Calculated properties

PBEsol predicts that MgAgAs-type NiErSb has a density of states within about 0.4 eV of the Fermi level of 1.913 states/eV per atom, a spin polarisation near the Fermi level of -75.80 % and a largest spin moment on one atom of 2.628 μB.

revTPSS gives MgSnSe2 (magnesium tin selenide) (space group P4/mmm) a density of states within about 0.4 eV of the Fermi level of 0.086 states/eV per atom.

PBEsol gives the point defect Sb_Ge (site 2 of 3) in Ge7Si (space group R3) (3.57% Sb doping) a density of states within about 0.4 eV of the Fermi level of 0.246 states/eV per atom.

optB86b-vdW predicts that AlB2-type chromium diboride (space group P6/mmm) has a density of states within about 0.4 eV of the Fermi level of 0.756 states/eV per atom, a spin polarisation near the Fermi level of 43.64 % and a largest spin moment on one atom of 0.604 μB. Measurements on CrB2 (P6/mmm) find an ordered moment of 0.5 μB (for Cr, in a cycloidal order, by neutron scattering, on a very thin sample).

PBEsol predicts that C14 Cr2Hf has a density of states within about 0.4 eV of the Fermi level of 0.833 states/eV per atom.

optB88-vdW gives a neutral Ta-on-Mo antisite in MoTaS4 (space group P-6m2) (24-atom cell) a density of states within about 0.4 eV of the Fermi level of 0.457 states/eV per atom.

PBE+D3(BJ) gives ZrTiHfSe4Te2 (space group Cm) a density of states within about 0.4 eV of the Fermi level of 0.314 states/eV per atom and an energy of mixing from Hf2ZrSe4Te2 and Ti2ZrSe4Te2 in the C2/m structure of 5.934 meV/atom.

r2SCAN gives C substituting for N in Ca4In2N (space group I41/amd) (1 in 4) a density of states within about 0.4 eV of the Fermi level of 0.379 states/eV per atom.

PBEsol gives BaPd2NSb (space group P4mm) a density of states within about 0.4 eV of the Fermi level of 0.579 states/eV per atom.

r2SCAN gives the point defect C_B in ScRh3B (scandium rhodium boride) (space group Pm-3m) (12.5% C doping) a density of states within about 0.4 eV of the Fermi level of 0.495 states/eV per atom.

PBE predicts that a neutral O interstitial in δ-MoN (space group P63mc) (32-atom cell) has a density of states within about 0.4 eV of the Fermi level of 0.413 states/eV per atom.

r2SCAN predicts that the point defect V_Se^{×} in AgSe (silver selenide) (space group F-43m) (supercell of 32 atoms) has a density of states within about 0.4 eV of the Fermi level of 0.766 states/eV per atom.